{"compound": "ZnHgCdS3", "space_group": "Cm", "system": "substitutional As on the S site (next to 3 Cd and 1 Hg), 1 out of 18", "method": "PBEsol", "calculated widest gap near the Fermi level [eV]": 0.423, "calculated gap between filled and empty levels [eV]": 0.000}
{"compound": "Cu4In3AlO8", "space_group": "P2/m", "method": "r2SCAN", "calculated widest gap near the Fermi level [eV]": 0.889, "calculated gap between filled and empty levels [eV]": 0.889}
{"compound": "AlIn2Sc3N6", "space_group": "P4mm", "method": "r2SCAN", "calculated widest gap near the Fermi level [eV]": 0.688, "calculated gap between filled and empty levels [eV]": 0.688}
{"compound": "AlGa2As3", "space_group": "Cm", "method": "HSE06@PBE", "calculated widest gap near the Fermi level [eV]": 1.863, "calculated gap between filled and empty levels [eV]": 1.863}
{"compound": "InAlCTe", "space_group": "R3m", "system": "As substituting for Te, 25% As", "method": "PBEsol", "calculated widest gap near the Fermi level [eV]": 0.526, "calculated gap between filled and empty levels [eV]": 0.000}
{"compound": "Ge2SiN4", "space_group": "Pm", "method": "PBE+D3(BJ)", "calculated widest gap near the Fermi level [eV]": 3.161, "calculated gap between filled and empty levels [eV]": 3.161}
{"compound": "SnSi4C5", "space_group": "Cm", "method": "PBE", "calculated widest gap near the Fermi level [eV]": 1.022, "calculated gap between filled and empty levels [eV]": 1.022}
{"compound": "α-cristobalite GeO2", "system": "substitutional B on the Ge site, 1 out of 8", "expt.": "undoped GeO2 (rutile, P42/mnm): band gap = 4.68 eV", "method": "HSE06@PBE", "calculated widest gap near the Fermi level [eV]": 3.492, "calculated gap between filled and empty levels [eV]": 1.361, "net spin moment of the cell [μB]": 1, "largest spin moment on one atom [μB]": 0.181}
{"compound": "ordered Ge0.5Si0.5O2", "space_group": "Cmmm", "system": "substitutional N on the O site (next to 2 Ge and 1 Si), 1 out of 16", "method": "HSE06@PBE", "remark": "doubtful", "calculated widest gap near the Fermi level [eV]": 2.651}
{"compound": "Ga3Al3P2As4", "space_group": "P3m1", "method": "r2SCAN", "calculated widest gap near the Fermi level [eV]": 1.467, "calculated gap between filled and empty levels [eV]": 1.467}
{"compound": "Zn2SrP2", "space_group": "P-3m1", "system": "substitutional Cu on the Zn site, 1 out of 12", "expt.": "undoped Zn2SrP2 (P-3m1): band gap = 1.7 eV (powder, diffuse reflectance)", "method": "AM05", "calculated widest gap near the Fermi level [eV]": 0.760, "calculated gap between filled and empty levels [eV]": 0.000}
{"compound": "Mg6SeTe5", "space_group": "P3m1", "system": "substitutional Bi on the Te site (site 2 of 5), x_Bi = 5%", "method": "HSE06", "calculated widest gap near the Fermi level [eV]": 1.408, "calculated gap between filled and empty levels [eV]": 0.000, "net spin moment of the cell [μB]": 1, "largest spin moment on one atom [μB]": 0.354}
{"compound": "Al2GaP3", "space_group": "P1", "system": "substitutional Zn on the Al site (site 2 of 4), 1 out of 8", "method": "PBE", "calculated widest gap near the Fermi level [eV]": 1.532, "calculated gap between filled and empty levels [eV]": 0.000}
{"compound": "ordered In0.75Al0.25N", "space_group": "P3m1", "method": "PBEsol", "calculated widest gap near the Fermi level [eV]": 0.224, "calculated gap between filled and empty levels [eV]": 0.224}
{"compound": "CuHFCl", "space_group": "R3m", "system": "substitutional Pb on the Cu site, at a (0001) biaxial strain of -1% (ordered structure's axes), site fraction 1/8", "method": "PBE0", "remark": "doubtful", "calculated widest gap near the Fermi level [eV]": 1.530, "net spin moment of the cell [μB]": 1}
{"compound": "Mo2Se3Te", "space_group": "Pmm2", "system": "neutral Te vacancy, 24-atom cell", "expt.": "Mo2Se3Te (alloy, P63/mmc): optical gap = 1.42 eV (1 layer, photoluminescence peak)", "method": "HSE06@PBE", "calculated widest gap near the Fermi level [eV]": 0.689, "calculated gap between filled and empty levels [eV]": 0.689}
{"compound": "ZnCdMgO3", "space_group": "P3m1", "system": "neutral vacant O site (next to 3 Cd and 3 Zn), 24 atoms/cell", "method": "PBEsol", "calculated widest gap near the Fermi level [eV]": 0.897, "calculated gap between filled and empty levels [eV]": 0.897}
{"compound": "sulvanite-type TaCu3Se4", "system": "neutral Cu antisite on the Ta site, 32 atoms/cell", "expt.": "undoped TaCu3Se4 (P-43m): band gap = 2.35 eV", "method": "HSEsol", "calculated widest gap near the Fermi level [eV]": 1.457, "calculated gap between filled and empty levels [eV]": 0.000, "net spin moment of the cell [μB]": 2, "largest spin moment on one atom [μB]": 0.269}
{"compound": "PbLi2GeS4", "space_group": "I-42m", "expt.": "band gap = 2.41 eV (tetragonal)", "method": "HSE06", "calculated widest gap near the Fermi level [eV]": 3.033, "calculated gap between filled and empty levels [eV]": 3.033}
{"compound": "CdZnSe2", "space_group": "P-4m2", "system": "neutral Cd-on-Zn antisite, under +3% of biaxial strain in the (001) plane, 32-atom cell", "expt.": "undoped CdZnSe2 (alloy, F-43m): band gap = 2.1 eV (experimental value quoted from Adachi's 2009 compilation)", "method": "WC", "calculated widest gap near the Fermi level [eV]": 0.845, "calculated gap between filled and empty levels [eV]": 0.845}
{"compound": "BN", "space_group": "Fmm2", "system": "substitutional C on the N site, 1 out of 12", "expt.": "undoped BN (hexagonal, P63/mmc): band gap = 6.4 eV (approximate)", "method": "rev-vdW-DF2", "calculated widest gap near the Fermi level [eV]": 2.114, "calculated gap between filled and empty levels [eV]": 0.133}
{"compound": "Hf2GeSiO8", "space_group": "I-4", "method": "PBE", "calculated widest gap near the Fermi level [eV]": 4.466, "calculated gap between filled and empty levels [eV]": 4.466}
{"compound": "NiMnCs2I6", "space_group": "P-3m1", "system": "neutral vacant Cs site, 30 atoms/cell", "method": "PBE", "remark": "doubtful", "calculated widest gap near the Fermi level [eV]": 0.597}
{"compound": "HfCs2I6", "space_group": "Fm-3m", "system": "neutral vacant Hf site, 36 atoms/cell", "method": "B3LYP", "remark": "doubtful", "calculated widest gap near the Fermi level [eV]": 1.755}
{"compound": "Al2GaAsSb2", "space_group": "Cm", "system": "neutral Sb antisite on the As site, 30 atoms/cell", "method": "r2SCAN", "calculated widest gap near the Fermi level [eV]": 0.916, "calculated gap between filled and empty levels [eV]": 0.916}
{"compound": "Zr2HfGeO8", "space_group": "Pm", "system": "neutral interstitial Li, 24 atoms/cell", "method": "r2SCAN", "calculated widest gap near the Fermi level [eV]": 4.075, "calculated gap between filled and empty levels [eV]": 0.000}
{"compound": "GeSiO2S2", "space_group": "C2", "system": "neutral Si antisite on the Ge site (next to 4 O), 24 atoms/cell", "method": "PBE0@PBE", "calculated widest gap near the Fermi level [eV]": 4.269, "calculated gap between filled and empty levels [eV]": 4.269}
{"compound": "MgZnGe2O6", "space_group": "R3", "system": "Ag substituting for Mg, 1 in 4", "method": "PBE", "calculated widest gap near the Fermi level [eV]": 1.380, "calculated gap between filled and empty levels [eV]": 0.000}
{"compound": "MoWS2Te2", "system": "substitutional vanadium on the Mo site in a sheet, doped with 25% vanadium, biaxially strained in-plane by +2.4%", "method": "r2SCAN", "calculated widest gap near the Fermi level [eV]": 0.745, "calculated gap between filled and empty levels [eV]": 0.000}
{"compound": "Rb3TaO8", "space_group": "I-42m", "system": "F substituting for O (site 1 of 2), 1 in 16", "method": "HSE06@PBE", "calculated widest gap near the Fermi level [eV]": 3.507, "calculated gap between filled and empty levels [eV]": 1.925, "net spin moment of the cell [μB]": 1, "largest spin moment on one atom [μB]": 0.195}
{"compound": "GeSi3O8", "space_group": "Cmmm", "system": "neutral Si vacancy (site 2 of 2), 24-atom cell", "method": "rSCAN", "calculated widest gap near the Fermi level [eV]": 4.358, "calculated gap between filled and empty levels [eV]": 0.000}
{"compound": "ordered Ga0.5Al0.5Sb", "space_group": "R3m", "system": "substitutional Ti on the Al site, 1 out of 7", "method": "PBE+U", "calculated widest gap near the Fermi level [eV]": 0.413, "calculated gap between filled and empty levels [eV]": 0.000}